Computed values

crystal & symmetry & case & experiment & method & result \\
\hline
Tl$_{2}$BaS$_{2}$ & R$\bar{3}$m & - & - & r²SCAN+rVV10 & Fröhlich coupling α of the holes 1.22; binding of the holes' large polaron 33.1 meV; static permittivity behind the polarons 16.9; mean energy of the longitudinal polar phonons 27 meV \\
BiGeAsO6 & R3 & - & - & HSE06 hybrid DFT & calculated band gap 4.34 eV \\
CaThB$_{4}$C$_{4}$ & P4/m & wavelength: 532, thickness: 10 & - & PBEsol, from the optical spectrum & plasma energy of the free electrons 3.81 eV \\
TiSi$_{2}$O$_{6}$ & P4$_{3}$2$_{1}$2 & - & - & r²SCAN+rVV10 & energy of formation -3.06 eV per atom \\
antiperovskite Mn3InN & Pm-3m & - & - & r2SCAN meta-GGA & spin polarisation of the current 18 %; lowest plasma frequency of any direction 4.32 eV; highest plasma frequency of any direction 4.32 eV; resistivity times mean free path 12.3 10⁻¹⁶ Ω m²; resistivity times mean free path, along the best axis 12.3 10⁻¹⁶ Ω m²; resistivity times mean free path, along the worst axis 12.3 10⁻¹⁶ Ω m² \\
Li$_{2}$MgZn & Fm$\bar{3}$m & - & - & r2SCAN meta-GGA & density 2.58 g/cm³; energy above competing phases 48 meV/atom; cohesive energy 1.67 eV/atom; states at Fermi level 0.33 per eV per atom \\
ScAlB4 & P6/mmm & - & - & linear response in PBEsol & electron-phonon coupling λ 0.28 \\
Cs$_{2}$NiCl$_{6}$ & Fm$\bar{3}$m & - & - & the Bethe-Salpeter equation (on r²SCAN's bands) & binding energy of the lowest singlet exciton by the Bethe-Salpeter equation 1.416 eV; height of the first bright exciton above the lowest singlet 940 meV; total oscillator strength of the first bright exciton 0.56 per nm³; height of the lowest singlet exciton above the lowest triplet 294.7 meV \\
Na$_{3}$SBr & R3c & - & - & PBEsol, for one domain at 0 K & size of the longitudinal piezoelectric coefficient d along c 12.8 pC/N \\
IrSbSe & Pmn2$_{1}$ & - & - & r²SCAN+rVV10 & volume 20.7 Å³ per atom \\
CsH & P6$_{3}$/mmc & - & CsH (Fm-3m): cohesive energy 82.7 kcal/mol, or 1.79 eV per atom (298 K); CsH (rock salt, Fm-3m): density 3.42 g/cm³ (direct determination) & r²SCAN+rVV10 & density 3.69 g/cm³; energy above competing phases 8 meV/atom; cohesive energy 1.85 eV/atom \\
In$_{2}$Se$_{3}$ & P2$_{1}$/m & - & - & r2SCAN meta-GGA & net moment 0.00 μB per atom \\
ThAl$_{2}$ & I4$_{1}$/amd & - & - & r2SCAN meta-GGA & net moment 0.00 μB per atom \\
CsRbP$_{2}$H$_{4}$ & Pm & - & - & HSE06 hybrid DFT & volume 25.5 Å³ per atom \\
NaGaGe$_{2}$O$_{6}$ clinopyroxene & - & - & volume 11.46 Å³/atom (293 K, diffraction) & r2SCAN meta-GGA & volume 11.4 Å³ per atom \\
CsCl-type LuCd & Pm-3m & - & - & r2SCAN meta-GGA & plasma energy in r2SCAN 5.11 eV; resistivity at 300 K of a square wire 8 nm wide in r2SCAN 25.7 μΩ cm; phonon-limited resistivity at 77 K by Ziman's formula 3.24 μΩ cm; rise of the phonon-limited resistivity with temperature at 300 K in r2SCAN 0.34 % per K; Drude lifetime of the electrons at 300 K in r2SCAN 12.0 fs; ratio of the highest to the lowest resistivity by direction in r2SCAN 1 \\